Simulation summary

Calculations on trigonal HgZnTe2 (#156) (+3% biaxial strain in the (11-20) plane, other dimensions held) with Stillinger-Weber (force field) yield a lowest zone-center optical phonon frequency (negative if imaginary) of 30.12 cm⁻¹.
With HSE06, we obtain for tetragonal ZnFe2MnN (#123) (+2% biaxial strain in the (110) plane) a volume of 12.1 Å³/atom.
Calculations on GeSi4 (R-3m) with r²SCAN yield a theoretical VBM–CBM gap of 0.73 eV. When Si0.8Ge0.2 (alloy, amorphous) is measured, the optical gap is 1.62 eV (film, hydrogenated (a-Si1-xGex:H), glow discharge).
Calculations on rhombohedral AuSr2As (#166) (on the lattice of Sr2AuP) with r²SCAN yield a theoretical VBM–CBM gap of 0.31 eV.
Calculations on tetragonal Pd2LaMgSi (#119) with PBEsol yield a bulk elastic modulus of 102 GPa.
With MACE-MPA-0+D3(BJ) (machine-learned potential), we obtain for monoclinic SnZnAg2S3Te (#8) a lowest zone-center optical phonon frequency (negative if imaginary) of 37.47 cm⁻¹.
Calculations on trigonal TiSn2S3Se3 (#156) with MACE-MPA-0 (machine-learned potential) (remark: doubtful: it includes the strain energy of another functional's geometry) yield a formation energy of -0.60 eV per atom.
Calculations on NbCu2 (I4/mmm) with r2SCAN+SOC (remark: doubtful) yield an average electron speed at the Fermi level of 5.178 10⁵ m/s.
Calculations on tetragonal Zn2Au2Sr (#139) with rev-vdW-DF2 yield a N(E) within ~0.2 eV of EF of 0.424 states/eV per atom.
Calculations on tetragonal NiZnP (#129) with PBEsol yield a lowest zone-center optical phonon frequency (negative if imaginary) of 96.19 cm⁻¹, a 300 K lattice-scattering resistivity in the basal plane of 16.70 μΩ-cm, a ρc (phonon-limited, 300 K) of 21.41 μΩ-cm, a λe-ph of 0.362 and a mean free path of electrons at 300 K of 6.461 nm.
Calculations on monoclinic InHf5N4 (#6) with rVV10 yield a formation energy of -1.23 eV per atom.
Calculations on cubic BiInY6O2 (#225) with AM05 yield a volume of 21.3 Å³/atom.
With r2SCAN+D3(BJ), we obtain for tetragonal Nb3Te2 (#139) (+1% biaxial strain in the (001) plane) an a-axis lattice constant of 3.527 Å, a length of lattice vector c of 18.15 Å, a mass density of 7.854 g cm⁻³, an average nearest-neighbor distance of 2.890 Å, a smallest first-neighbour distance of tellurium of 2.884 Å and a maximum first-shell Te–neighbour separation r_max of 2.961 Å.
Calculations on orthorhombic SnGe5Si2 (#25) with GFN1-xTB (tight binding) yield a volume of 24.6 Å³/atom.
Calculations on monoclinic PbCl2 (#11) with PBEsol yield a volume of 28.8 Å³/atom. Experiment gives PbCl2 (Pnma) a volume of 25.91 Å³/atom (diffraction).
With PET-MAD-S 1.6+D3(BJ) (machine-learned potential), we obtain for O3-type CoNaO2 a direction-averaged lattice contribution to the thermal conductivity at 300 K of 44.29 W/m·K, a lattice thermal conductivity perpendicular to the c axis at 300 K of 58.50 W/m·K, a κL along the c axis at 300 K of 15.86 W/m·K and a direction-averaged lattice contribution to the thermal conductivity at 300 K with every element isotopically pure of 44.32 W/m·K. Experiment gives it a thermal conductivity of 37 W/(m K) (in the basal plane, 300 K).